First-principles data

When Rh2PtIn (I4/mmm) is calculated with HSE06 hybrid DFT, the calculated VBM–CBM gap is 0.00 eV.
When YGeS (I4/mmm, No. 139) is calculated with DFT-LDA, the calculated VBM–CBM gap is 0.00 eV.
When the (100) face of GaInN2 (Pmc21, No. 26) (slab thickness = 8.3 Å) is calculated with BEEF-vdW, the calculated Eg (direct) is 0.654 eV. When In0.5Ga0.5N (alloy, wurtzite, P63mc) is measured, the band gap is 1.75 eV (film, 295 K, optical absorption).
We ran DFT (PBEsol) on Pb2K2O3 (I213, No. 199) and found that its calculated largest eigenvalue gap in the neighborhood of the Fermi level is 1.548 eV and its calculated ε(lowest unoccupied) − ε(highest occupied) is 1.548 eV.
When tellurium-site selenium (Se(Te)) (3-fold site) in VCr4Te8 (P-3m1, No. 164) (1 in every 16 substituted) is calculated with DFT (PBEsol), the ΔE_sub is -0.43 eV.
We ran HSE06 hybrid DFT on a neutral Mg-on-Ir antisite in Mg3La3Ir2Au (P31m) (27-atom cell, from the pure elements) (remark: doubtful: it includes the strain energy of another functional's geometry) and found that its E_form is 2.32 eV.
When the (110) face of Hg2SSe (I-42d, No. 122) (slab thickness = 8.5 Å) is calculated with PBEsol+D3(BJ) (remark: doubtful: it includes the strain energy of another functional's geometry), the surface energy σ is 0.42 J/m^2.
When the (100) face of Ag2Pt5Mg (I4/mmm, No. 139) (slab thickness = 9.8 Å) is calculated with HSE06 hybrid DFT, the workfunction is 4.86 eV.